With r2SCAN meta-GGA, we obtain for K4Ca3(CO3)5 (P-62m) a ρ of 2.34 g cm⁻³ and an E_coh per atom of 5.54 eV per atom.
Calculations on Rb₂Ag₃BH₄ (P3, trigonal) with r2SCAN+rVV10 yield a plasma energy (minimum over polarisation directions) of 0.36 eV, a flat-surface solar absorptance of 38 %, a plasmonic quality factor −ε_1/ε_2 at 633 nm of 1.42, a power reflection coefficient at 633 nm of 67 %, a visible light transmission (VLT) at 10 nm film thickness of 81 % and a polarization-dependent reflectance difference (633 nm) of 68 points.
Calculations on tetragonal scheelite BiVO₄ with r2SCAN meta-GGA yield a r2SCAN-calculated ε_inf of 6.46.
With r2SCAN+rVV10, we obtain for intermetallic NbMo₂Ga (P4₂/mmc, tetragonal) an E_form of -0.23 eV per atom.
Calculations on intermetallic WMo₂Tc (Fm-3m, cubic) with r2SCAN meta-GGA yield an E_form of 0.06 eV per atom.
Calculations on Na2SnSe3 (Cc) with DD-r2SCANH with spin-orbit coupling yield a smallest vertical gap relative to the band gap E_g, both from DD-r2SCANH of 0.00 eV.
Calculations on intermetallic RhPtZn₂ (Fm-3m, cubic) with r2SCAN meta-GGA yield a ρ of 13.06 g cm⁻³, a decomposition energy ΔE_d (compound minus competing phases) of -20 meV/atom, an E_coh per atom of 4.10 eV per atom and a density of states at the Fermi level of 0.30 per eV per atom.
With HSE06 hybrid DFT, we obtain for the cesium rubidium aluminum fluoride Cs₂RbAlF₆ (Fm-3m, cubic) a calculated band gap of 8.90 eV.
With r2SCAN meta-GGA, we obtain for AlGeSe (P2/m, monoclinic) an electron effective mass m* of 0.45 m_0.
Calculations on TiOCl (Pmmn, orthorhombic) with rev-vdW-DF2 yield a calculated band gap of 0.00 eV. In the lab, it shows a band gap of 2.0 eV (orthorhombic FeOCl type, optical spectroscopy).
With r2SCAN+rVV10, we obtain for the thorium telluride ThTe₃ (P2₁/m, monoclinic) a ρ of 7.15 g cm⁻³, a decomposition energy ΔE_d (compound minus competing phases) of -24 meV/atom and an E_coh per atom of 4.61 eV per atom. Experimentally, ThTe3 (P21/m) has a density of 7.44 g/cm³ (ZrSe3 type, monoclinic, X-ray density, X-ray diffraction).
Calculations on Lu2O2ClF (P4/nmm) with optB86b-vdW yield a cell volume per atom of 14.3 Å^3/atom.